First-principles data

Calculations on rhombohedral Zn₄Hg₃Se₃Te₄ in #160 ((0001)-plane biaxial strain: +2%) with r2SCAN yield a lattice constant a of 4.404 Å, a lattice constant c of 74.07 Å, a density of 6.449 g/cm³, a mean distance to the nearest neighbour of 2.632 Å, a shortest distance from Se to its first shell of neighbours of 2.452 Å and a longest distance from Se to its first shell of neighbours of 2.663 Å.
With PBEsol, we obtain for cubic TiRhCoTl in #216 an elastic constant C12 of 163.4 GPa, an elastic constant C44 of 66.04 GPa, a largest spin moment on one atom of 0.926 μB, a Poisson's ratio (Hill average) of 0.386, a longitudinal speed of sound in a polycrystal of 4.553 km/s and a transverse speed of sound in a polycrystal of 1.962 km/s.
Calculations on FeAg3F7 in Cmmm (+5.4% shear strain between [100] and [001]) with HSE06 yield a magnetic moment of 0.36 μB/atom.
With DD-RSH-CAM, we obtain for orthorhombic SbNS₂Cl₆ in #71 (4 GPa) a theoretical band gap of 3.07 eV.
With PBEsol, we obtain for orthorhombic Zr₂Co₂Ni in #71 a density of states within about 0.2 eV of the Fermi level of 1.149 states/eV per atom.
With LDA, we obtain for rhombohedral MgSc₂SnO₆ in #146 (remark: doubtful: it includes the strain energy of another functional's geometry) a formation energy of -3.15 eV/atom.
With PET-OMat-S (machine-learned potential), we obtain for ε-cobalt metal in #213 ((110)-plane biaxial strain: -1.5%) an energy relative to the unstrained cell of 4.849 meV/atom and a mean in-plane stress, positive in tension of -4.774 GPa.
Calculations on orthorhombic vanadium(IV) sulfide in #42 with r2SCAN+D3(BJ) yield a magnetic moment of 0.33 μB/atom.
With r2SCAN, we obtain for rhombohedral TiNb₃CN₃ in #160 ((101̄0)-plane biaxial strain: -3%) a lattice constant a of 3.142 Å, a lattice constant c of 29.55 Å, a density of 7.719 g/cm³, a mean distance to the nearest neighbour of 2.128 Å, a shortest distance from Ti to its first shell of neighbours of 2.061 Å and a longest distance from Ti to its first shell of neighbours of 2.228 Å.
Calculations on PbZrN2 in I-42d with PET-MAD-S 1.6 (machine-learned potential) yield a formation energy of -0.68 eV/atom.
Calculations on MgYCu2 in P63/mmc (at 10 GPa) with LAK yield a density of states within about 0.2 eV of the Fermi level of 0.665 states/eV per atom.
Calculations on tetragonal NbPt₆Zn in #123 with SCAN yield a theoretical band gap of 0.00 eV.
Calculations on Ga6Al2P5Sb3 in R3m (+0.8% biaxial strain in the (11-20) plane) with PBEsol yield an energy relative to the unstrained cell of 1.207 meV/atom and a mean in-plane stress, positive in tension of 1.059 GPa.
Calculations on GdH3 in P63/mmc (+2% biaxial strain in the (0001) plane) with PBEsol yield a volume of 10.0 Å³/atom. As measured, unstrained GdH3 (P-3c1) has a volume of 10.13 Å³/atom (diffraction).
With r2SCAN, we obtain for cubic ZnRhTe in #216 ((110)-plane biaxial strain: -1.2%) a volume of 19.0 Å³/atom.
With LDA, we obtain for monoclinic BaYLiS₃ in #11 a theoretical smallest direct gap of 1.570 eV.
With PBEsol, we obtain for tetragonal ScAgIn₂ in #123 (P4/mmm configuration, 67% heteroatomic pairs) (remark: doubtful: the cells may differ in a second way, such as a distortion that only some of them made, so their differences needn't come from the stated change) an energy relative to the Fm-3m order of -106.1 meV/atom.
With HSE06, we obtain for monoclinic Mg₂Ta₂O₇ in #12 a density of 5.809 g/cm³, a mean distance to the nearest neighbour of 1.890 Å, a lattice constant a of 6.522 Å, a lattice constant b of 8.808 Å, a lattice constant c of 5.303 Å and a β of the conventional cell of 101.3 °.
With PBEsol, we obtain for HfAgZn2 in Fm-3m a volume of 16.0 Å³/atom.
Calculations on FePtAuCu in I-4m2 with PBEsol yield a density of states within about 0.2 eV of the Fermi level of 0.801 states/eV per atom, a mean Fermi velocity of 2.743 10⁵ m/s, a spin polarisation near the Fermi level of -70.69 %, a largest spin moment on one atom of 3.067 μB and an orbital moment of the most magnetic element of 0.057 μB.
With r2SCAN, we obtain for orthorhombic Co₅Ge₃ in #65 a theoretical band gap of 0.00 eV.
Calculations on triclinic C₈H₇ClO₂Ru in #2 (2 GPa) with HSE06+D3 yield a longest distance from C to its first shell of neighbours of 1.479 Å and a change in volume of -13.36 %.
With HISS, we obtain for orthorhombic carbon bisulfide in #64 (4 GPa) (remark: doubtful) a hole mass (harmonic mean over directions) of 0.704 m_e.
With MACE-MPA-0 (machine-learned potential), we obtain for Y4PSe2Te in P2/m a volume of 25.2 Å³/atom.